First-principles data

Task: estimate the DFT-PBE result for ordered Mg0.5Cd0.5S (space group R3m) (+2% biaxial strain in the (0001) plane, other dimensions held).
Answer: theoretical energy band gap 1.76 eV

Task: estimate the hybrid DFT (HSE06) result for wurtzite aluminum phosphide (space group P6_3mc).
Answer: theoretical energy band gap 2.75 eV
In experiments on AlP (F-43m), the band gap is 2.5 eV.

Q: What does GW (G₀W₀@PBEsol) give for lead(II) chloride (PbCl2) (space group Fm-3m) (+3% uniaxial strain along [110])?
A: The theoretical energy band gap is 4.47 eV.
In the lab, PbCl2 (Pnma) shows a band gap of 4.86 eV (probably a direct gap, at an unstated temperature, from optical spectra, on microcrystals embedded in NaCl).

Q: What does GW (G₀W₀@PBE) give for cubic boron nitride (-2.4% uniaxial strain along [110])?
A: The theoretical energy band gap is 5.89 eV.
Experiment gives unstrained BN (zincblende, F-43m) a band gap of 6.4 eV (300 K, indirect).

Task: estimate the HSE06@PBE result for indium gallium aluminum phosphide (In3Ga2AlP6) (space group P3m1) (+2.4% biaxial strain in the (0001) plane).
Answer: theoretical energy band gap 1.33 eV

Task: estimate the revTPSS result for barium zirconium titanium oxide (Ba2ZrTiO6) (space group P4/mmm) (-1.5% biaxial strain in the (001) plane).
Answer: theoretical energy band gap 1.96 eV
Experimentally, unstrained Ba2ZrTiO6 (alloy, Pm-3m) has a band gap of 3.3 eV (diffuse reflectance).

Task: estimate the hybrid DFT (HSE06) result for Ti2GeO6 (space group C222).
Answer: theoretical energy band gap 5.35 eV

Task: estimate the DFT-PBEsol result for scandium indium nitride (Sc2InN3) (space group P-3m1).
Answer: theoretical energy band gap 0.97 eV

Q: What does HSE06@PBE give for Sn2Pb2SeTe3 (space group Pm)?
A: The theoretical energy band gap is 0.67 eV.

Task: estimate the DFT (r2SCAN) result for GaBP2 (space group P-4m2).
Answer: theoretical energy band gap 0.66 eV

Q: What does rev-vdW-DF2 give for NiAsSe3 (space group C2/m)?
A: The theoretical energy band gap is 0.00 eV.

Task: estimate the DFT-PBE result for AgSbZr2O6 (space group P4/mmm).
Answer: theoretical energy band gap 0.61 eV

Q: What does DFT-PBEsol give for intermetallic Ca6MgTl (space group R-3m) (-3% biaxial strain in the (0001) plane)?
A: The theoretical energy band gap is 0.00 eV.

Q: What does GW (G₀W₀@PBE) give for ordered AlAs0.5Sb0.5 (space group P-4m2)?
A: The theoretical energy band gap is 1.39 eV.

Task: estimate the DFT-PBEsol result for yttrium scandium aluminum nitride (YScAl2N4) (space group C2/m).
Answer: theoretical energy band gap 0.65 eV

Task: estimate the DFT (LDA) result for ordered In0.5Al0.5Sb (space group P3m1).
Answer: theoretical energy band gap 0.52 eV

Task: estimate the DFT (LDA) result for Pb2Ge2Se3Te3 (space group Cm) (+4.5% uniaxial strain along [010], other dimensions held).
Answer: theoretical energy band gap 0.00 eV

Q: What does HSE06@PBE give for ordered Sn0.5Ge0.5O (space group P4/nmm) (+1.5% biaxial strain in the (001) plane, other dimensions held)?
A: The theoretical energy band gap is 1.96 eV.

Q: What does B3LYP give for MoSeTe (space group R3m) (+6.75% shear strain between [1-100] and [11-20])?
A: The theoretical energy band gap is 1.44 eV.

Task: estimate the DFT-PBEsol result for tantalum nitride (Ta4N) (space group Pm-3m).
Answer: theoretical energy band gap 0.00 eV

Task: estimate the GW (G₀W₀@PBE) result for Sr3PCl3 (space group Pm-3m).
Answer: theoretical energy band gap 2.84 eV

Q: What does GW (G₀W₀@PBE) give for wurtzite GaAs (space group P63mc)?
A: The theoretical energy band gap is 0.97 eV.
When GaAs (F-43m) is measured, the band gap is 1.42 eV (298 K, direct).

Q: What does r2SCAN+rVV10 give for GaBN2 (space group P-62m)?
A: The theoretical energy band gap is 2.75 eV.

Task: estimate the DFT (r2SCAN) result for hafnium tin oxide (HfSnO4) (space group R-3m).
Answer: theoretical energy band gap 2.95 eV

Q: What does DFT (r2SCAN) give for manganese cobalt germanide (MnCo2Ge) (space group Fm-3m)?
A: The theoretical energy band gap is 0.00 eV.
In the lab, it shows a band gap of 0 eV (L21 Heusler, metallic, no gap).

Task: estimate the PW91 result for hafnium tantalum niobium silicide (HfTaNb2Si4) (space group Pmmm) (at 20 GPa).
Answer: theoretical energy band gap 0.00 eV

Q: What does mBJ give for TiSiO4 (space group P-421m)?
A: The theoretical energy band gap is 2.89 eV.

Q: What does HSE06@PBE give for ordered Sn0.75Ge0.25O2 (space group C2/m) (+3% biaxial strain in the (001) plane)?
A: The theoretical energy band gap is 2.26 eV.

Task: estimate the DFT (LDA) result for Mo2W2SSe7 (space group P3m1) (-0.8% biaxial strain in the (0001) plane).
Answer: theoretical energy band gap 0.53 eV

Q: What does PBE0@PBE give for a sheet of ordered PbS0.5Se0.5?
A: The theoretical energy band gap is 2.32 eV.

Q: What does DFT-PBEsol give for cotunnite hafnia (-2% biaxial strain in the (010) plane)?
A: The theoretical energy band gap is 3.71 eV.
As measured, unstrained HfO2 (amorphous) has a band gap of 5.7 eV (electron energy loss spectroscopy).

Task: estimate the DFT-PBEsol result for lead(IV) sulfide (PbS2) (space group I4/mcm) (-0.5% biaxial strain in the (100) plane).
Answer: theoretical energy band gap 0.00 eV